| compound | space group | system | method | remark | ionization energy [eV] | experiment |
|---|---|---|---|---|---|---|
| MgGeO3 ilmenite(0001) surface | - | d_slab = 4.6 Å | DFT-PBEsol | - | 5.1 | - |
| RuS2(001) surface | Pnnm, #58 | d_slab = 19.8 Å | HSE06@PBE | - | 5.5 | - |
| HfWO4(100) surface | P2_1, #4 | d_slab = 9.8 Å | DFT-PBEsol | - | 4.6 | - |
| MgSiO3 | - | film with its surfaces parallel to the (100) planes, ~10 Å thick, indexed on the ordered crystal's axes, outermost Si replaced by Sn | DFT-PBEsol | - | 6.4 | - |
| CdAs(010) surface | Pbca, #61 | d_slab = 7.8 Å | rev-vdW-DF2 | - | 4.7 | - |
| BiSb3Se2Te4 | Pm, #6 | free-standing 2D crystal, 1-layer slab | HSE06@PBE | - | 5.1 | - |
| GeS | R3m | (11-20) surface, 15.0 Å film | RPBE | - | 4.6 | GeS (orthorhombic layered, Pnma): ionisation energy = 5.74 eV (XPS) |
| CdGeO3 | R-3c | (11-20) surface, 10.6 Å film | HSE06@PBE | doubtful: the cells may differ in a second way, such as a distortion that only some of them made, so their differences needn't come from the stated change | 7.4 | - |
| ZnIn2S4 | - | free-standing 2D crystal | rSCAN | doubtful | 6.6 | - |
| ordered Sc0.5In0.5N | - | film with its surfaces parallel to the (100) planes, approximately 10 Å thick, {110} in cubic notation, with yttrium replacing the outermost scandium | DFT-PBEsol | - | 3.5 | - |
| Au2O3(010) surface | Fdd2, #43 | d_slab = 9.6 Å | PBE+D4 | - | 6.5 | - |
| Cu2O | Pn-3m | (111) surface, 9.8 Å film | DFT-PBEsol | - | 4.9 | ionisation energy = 5.78 eV ((111) face, 90 K, 6 eV laser photoemission) |
| MoSSe | P6_3mc, #186 | free-standing 2D crystal, layer count 2 | DFT (LDA) | doubtful | 4.5 | - |
| LaOBiS2 | P4/nmm | sheet, 2 layers | DFT-r2SCAN | - | 5.3 | - |
| ordered AlP0.6As0.4(11-20) surface | R3m, #160 | d_slab = 5.9 Å | DFT-PBEsol | - | 5.5 | - |
| Sn2GeSe6 | C2/m, #12 | free-standing 2D crystal, 1-layer slab | PBE+D3 | - | 5.8 | - |